Calculated properties

LDA gives TiVCo2Si2 (space group P2_1/m) ((001) plane strained biaxially by -1%) a volume of 11.7 Å³/atom.

r²SCAN gives WMo2C3 (space group P-6m2) ([1-100] axis strained uniaxially by +2%) a volume of 10.5 Å³/atom.

PET-OMAD-S (machine-learned potential) predicts that Ti3Pt2CuAl6 (space group Imm2) ((010) plane strained biaxially by +1%) has a volume of 15.0 Å³/atom.

LDA gives chalcopyrite cadmium tin arsenide a volume of 27.1 Å³/atom.

SevenNet-0 (machine-learned potential) gives RuCo5 (space group P2/m) ([010] axis strained uniaxially by +0.5%) a volume of 11.3 Å³/atom.

AM05 gives BaPaO3 (space group Pm-3m) a volume of 17.6 Å³/atom.

GGA-PBEsol gives Ga2AlAs3 (space group Imm2) (+2% uniaxial strain along [010]) a volume of 23.2 Å³/atom.

In the lab, MoSi2 (I4/mmm) shows a volume of 13.42 Å³/atom (diffraction). GGA-PBE predicts that α-MoSi2 (space group I4/mmm) has a volume of 13.6 Å³/atom.

MACE-MPA-0 (machine-learned potential) gives zinc diselenite (space group Pbcn) a volume of 14.2 Å³/atom.

PET-OMat-S (machine-learned potential) gives Sc2GaN3 (space group I4/mmm) ([001] axis strained uniaxially by -3.6%) a volume of 10.9 Å³/atom.

PET-OMAD-S (machine-learned potential) gives Ba2BiTaO6 (space group I4/m) ([001] axis strained uniaxially by +1.2%) a volume of 15.6 Å³/atom.

GGA-PBEsol gives ScSbSe3 (space group R3m) (pressure: 8 GPa) a volume of 21.2 Å³/atom.

MACE-MPA-0 (machine-learned potential) gives CsCeO2 (space group P4/mmm) (remark: doubtful: it relaxed to a cell whose proportions differ from the given one's by over 8%) a volume of 24.9 Å³/atom.

rev-vdW-DF2 predicts that WMo3SeTe7 (space group P3m1) (-3% uniaxial strain along [11-20]) has a volume of 24.3 Å³/atom.

Experiment gives Ta (Im-3m) at ambient pressure a volume of 18.01 Å³/atom (diffraction). r2SCAN+rVV10 predicts that Ta (space group Im-3m) (at 20 GPa) has a volume of 16.5 Å³/atom.

GGA-PBEsol predicts that LaLuSc2O6 (space group R3) has a volume of 14.1 Å³/atom.